| formula | space group | case | functional | remark | result | experimental value |
|---|---|---|---|---|---|---|
| Ca2PtCuAs2 | P-6m2 | (11-24) slab | r2SCAN | - | work function 4.00 eV | - |
| ThAl2Ge2 | P-3m1 | - | r2SCAN | - | volume 21.8 Å³/atom | - |
| BaZn2P2 | I4/mmm | - | r2SCAN | - | volume 21.3 Å³/atom | volume 21.37 Å³/atom (diffraction) |
| K7AsS2 | Imma | - | HSE06+D3 | - | net magnetic moment 0.00 μB/atom | - |
| ScAg3Hg2 | P-62m | (11-20) surface | r2SCAN | - | surface energy 0.99 J/m2 | - |
| Zr3Ta2Sn3 | P6_3/mcm | - | r2SCAN | - | net magnetic moment 0.00 μB/atom | - |
| BaPdAs | P6_3/mmc | (11-24) slab | r2SCAN | - | surface energy 0.76 J/m2 | - |
| CaCrB4 | Cmmm | - | r2SCAN | - | formation energy -0.44 eV/atom | - |
| ordered Rb2Se0.5S0.5 | P4/mmm | - | HSE06 | - | computed band gap 2.81 eV | - |
| CdZnSeS | Pna2_1 | - | HSE06 | - | computed band gap 2.34 eV | Cd0.5Zn0.5S0.5Se0.5 (wurtzite, P63mc): band gap 2.43 eV (film, 300 K, optical transmission) |
| SrYSc2GaSiS2 | Pmmn | - | r2SCAN | - | computed band gap 0.00 eV | - |
| NiSnSi2As4 | I-42m | - | HSE06+D3 | - | volume 21.0 Å³/atom | - |
| KHf4N5 | R-3m | - | r2SCAN | - | density 10.57 g/cm³; energy above competing phases 23 meV/atom; cohesive energy 6.73 eV/atom; states at Fermi level 0.15 per eV per atom | - |
| Fe4Pt5B | P1 | - | r2SCAN | - | largest atomic moment 3.30 μB; magnetisation 1.15 T; size of the spin polarisation at Fermi level 46 %; lead of parallel spins over the best other order 28.1 meV per magnetic atom | - |
| Zr4ON3 | Cmmm | - | r2SCAN | - | density 7.25 g/cm³; energy above competing phases 78 meV/atom; cohesive energy 7.11 eV/atom; states at Fermi level 0.34 per eV per atom | - |
| (CH4)8(CS2) | P1 | - | r2SCAN+rVV10 | - | formation energy -0.22 eV/atom | - |
| Co2Ni3P3 | Pbam | - | r2SCAN | - | shear modulus 48 GPa; Young's modulus 134 GPa | - |
| olivine-type CaYGaO4 | Pnma | - | DD-r2SCANH with spin-orbit coupling | - | computed band gap 6.81 eV | - |
| KNa11Rh6F36 | P321 | - | r2SCAN | - | volume 14.2 Å³/atom | - |
| LiSr4BiTe3 | Pbcm | - | r2SCAN+rVV10 | - | density 5.04 g/cm³; energy above competing phases 39 meV/atom; cohesive energy 3.81 eV/atom | - |
| YPd4Cu6Au2 | Immm | (010) slab | r2SCAN | - | surface energy 1.48 J/m2 | - |
| LiY7Ni7SiF40 | P1 | - | r2SCAN+U | the magnetic order is undecided | largest atomic moment 1.75 μB; magnetisation 0.03 T; lead of parallel spins over the best other order -6.9 meV per magnetic atom | - |
| Ni2CuAl | Fm-3m | (331) slab | r2SCAN | - | surface energy 2.20 J/m2 | - |
| SrMg2Si2 | I4/mmm | - | r2SCAN | - | computed band gap 0.00 eV | - |